| compound | space group | case | theory | remark | result | experiment |
|---|---|---|---|---|---|---|
| BiInSn | Pnma | - | MACE-MPA-0 (machine-learned potential) | - | volume 30.1 Å³/atom | - |
| CsF6LuZn | P312 | lattice parameters set to CsScZnF6 values | PET-MAD-S 1.6+D3(BJ) (machine-learned potential) | - | shear modulus (Hill average) 9.29 GPa; Young's modulus (Hill average) 26.05 GPa; elastic constant C11 65.23 GPa; elastic constant C12 48.41 GPa; elastic constant C13 34.86 GPa; elastic constant C33 46.60 GPa | - |
| Mn3TaZr2 | P4/mmm | - | MACE-MPA-0 (machine-learned potential) | - | energy of formation -0.14 eV/atom | - |
| AsAu2GaSe4 | I-4 | - | HSE06 | - | volume 26.0 Å³/atom | - |
| AsHf6P2 | P-62m | - | r2SCAN+SOC | - | volume 18.2 Å³/atom | - |
| Ga4In3N7 | R3m | - | PBEsol | - | volume 10.7 Å³/atom | - |
| Ag2NiSn | P4/nmm | - | PET-OMat-S (machine-learned potential) | without LO-TO splitting | top optical phonon 186 cm-1 | - |
| cadmium titanate | I4/mcm | - | r2SCAN | - | energy of formation -2.50 eV/atom | CdTiO3 (phase not stated): formation enthalpy = -1231.8 kJ/mol (298 K) |
| hcp Li | P63/mmc | - | MEAM (force field) | - | bulk modulus 14 GPa | Li (Im-3m): bulk modulus = 11.9 GPa (298 K, from elastic constants measured by EBSD-coupled nanoindentation) |
| Mg3Pd2Zn | Cmmm | lattice parameters set to Mg3Au2Zn values | LDA | - | calculated band gap 0.00 eV | - |
| MgMo3 | Pm-3n | lattice parameters set to Mo3Zn values | HISS | - | density of states within about 0.2 eV of the Fermi level 0.623 states/eV per atom; elastic constant C11 482.4 GPa; elastic constant C12 156.6 GPa; Poisson's ratio (Hill average) 0.370; longitudinal speed of sound in a polycrystal 6.438 km/s; transverse speed of sound in a polycrystal 2.922 km/s | - |
| Y2RePt3Si4 | P-4m2 | - | WC | - | density of states within about 0.2 eV of the Fermi level 0.372 states/eV per atom | - |
| C10H16N2O8Pd | P1 | pressure: 1.5 GPa | rVV10 | - | calculated smallest direct gap 2.573 eV | - |
| Ti2Bi | I4/mmm | at 8 GPa | r2SCAN | - | lattice constant a 3.968 Å; lattice constant c 14.40 Å; density 8.928 g/cm³; mean distance to the nearest neighbour 2.797 Å; shortest distance from Ti to its first shell of neighbours 2.792 Å; longest distance from Ti to its first shell of neighbours 3.050 Å | - |
| Co4Mn3Si | I4/mmm | - | optPBE-vdW | - | net moment 1.62 μB/atom | - |
| copper germanate | P21/c | biaxial ε∥ = +1.5%, (001) plane | r2SCAN | - | calculated band gap 0.00 eV | unstrained CuGeO3 (orthorhombic chain germanate, Pmma): band gap = 3.5 eV (optical absorption) |